First-principles data

Task: estimate the RPBE result for cubic NiFe₂ (Fm3̄m).
Answer: elastic-constant Debye temperature T_D 162.5 K
When NiFe2 (alloy, Fm-3m) is measured, the Debye temperature is 372.7 K (from elastic constants, from ultrasonic elastic constants at 298 K).

Q: What does PBE give for tetragonal Hf₂SnSiO₈ (I4̄m2)?
A: The elastic-constant Debye temperature T_D is 425.7 K.

Q: What does MACE-MPA-0 (machine-learned potential) give for monoclinic InGaAlP₃ (Cm)?
A: The elastic-constant Debye temperature T_D is 384.1 K.

Task: estimate the PBEsol+D3(BJ) result for trigonal NaAu₃Se₂ (P3̄m1).
Answer: elastic-constant Debye temperature T_D 120.5 K

Task: estimate the PBEsol result for rhombohedral La₂PbZrO₆ (R3̄).
Answer: elastic-constant Debye temperature T_D 334.3 K

Q: What does PBE give for rhombohedral RbNbN₂ (R3̄m)?
A: The elastic-constant Debye temperature T_D is 504.6 K.

Q: What does PET-OMAD-S (machine-learned potential) give for orthorhombic Ga₆P₂AsSb₃ (Pmm2)?
A: The elastic-constant Debye temperature T_D is 284.6 K.

Task: estimate the PBEsol result for Mg3STe2 (P3m1).
Answer: elastic-constant Debye temperature T_D 211.9 K

Q: What does PET-OMAD-S (machine-learned potential) give for orthorhombic Pb₃S₂Se (Cmcm)?
A: The elastic-constant Debye temperature T_D is 193.5 K.

Task: estimate the rigid-ion Morse (force field) result for triclinic CoZnO₂ (P1).
Answer: elastic-constant Debye temperature T_D 377.9 K

Q: What does PBE give for hexagonal AgSn₃ (P6̄m2)?
A: The elastic-constant Debye temperature T_D is 123.9 K.

Task: estimate the PBE+D4 result for wurtzite aluminium arsenide.
Answer: elastic-constant Debye temperature T_D 378.3 K
When AlAs (sphalerite, F-43m) is measured, the Debye temperature is 417 K.

Task: estimate the MACE-MPA-0 (machine-learned potential) result for NaCuO (P4/mmm).
Answer: elastic-constant Debye temperature T_D 404.1 K

Task: estimate the GFN1-xTB (tight binding) result for monoclinic SnSi₅ (P2/m).
Answer: elastic-constant Debye temperature T_D 408.6 K

Q: What does PBE give for trigonal Mg₃SSe₂ (P3m1)?
A: The elastic-constant Debye temperature T_D is 280.1 K.

Q: What does r²SCAN give for tetragonal WP (tungsten monophosphide) (I4₁md)?
A: The elastic-constant Debye temperature T_D is 442.4 K.
In experiments on WP (Pnma), the Debye temperature is 472 K (single crystal, calorimetric, low-temperature specific heat).